| Compound | Space group | Case | Method | Remark | Result | lab value |
|---|---|---|---|---|---|---|
| Ba₂SmInTe₅ | #36 | - | r2SCANh | 4f levels left out | calculated Eg (direct) 1.54 eV | - |
| rhombohedral tetraboron carbide | #166 | - | DFT-PBEsol | - | average volume per atom 7 Å^3/atom | - |
| lithium metagermanate (Li₂GeO₃) | #36 | - | HSE06+D3 | - | εs 6 | static permittivity 9.5 (single crystal, SAW substrate) |
| ilmenite-type cobalt metatitanate | - | on the r2SCAN+U structure | CAM-B3LYP | - | calculated Eg (direct) 7.00 eV | - |
| Rb₄Ge(P₂Se₆)₂ | #29 | - | RPBE | it relaxed far from the starting structure | ΔHf -0.5 eV atom⁻¹ | - |
| tetragonal bismuthyl iodide | #129 | on the r2SCAN+rVV10 structure | HISS | - | calculated Eg (direct) 2.98 eV | smallest direct gap 1.94 eV (298 K, optical absorption) |
| cubic Laves phase PrPt₂ | - | - | r2SCANh | - | ΔHf -1.2 eV atom⁻¹ | - |
| TaNi3 | P21/m | - | optB86b-vdW | - | m_spin(Ni) 0.00 Bohr magnetons | - |
| TiCoSn | #216 | - | revPBE+D3 | - | ΔHf -0.3 eV atom⁻¹ | - |
| monoclinic Fe₄Al₁₃ | - | - | DFT-PBEsol | - | lattice parameter a 15.312 Å; b-axis length 7.960 Å; c-axis lattice parameter 12.330 Å; interaxial angle β 107.67 degrees | a = 15.495, b = 8.084, c = 12.491 Å (monoclinic, powder XRD, on the paper's own axes) |
| β-lithium metagallate | - | - | rev-vdW-DF2 | - | lattice parameter a 5.429 Å; b-axis length 6.388 Å; c-axis lattice parameter 5.052 Å | a = 5.395, b = 6.367, c = 5.005 Å (diffraction, on the paper's own axes) |
| MnP-type NiSi | Pnma | - | optB86b-vdW | - | C33 236 GPa; C44 109 GPa; C66 130 GPa | - |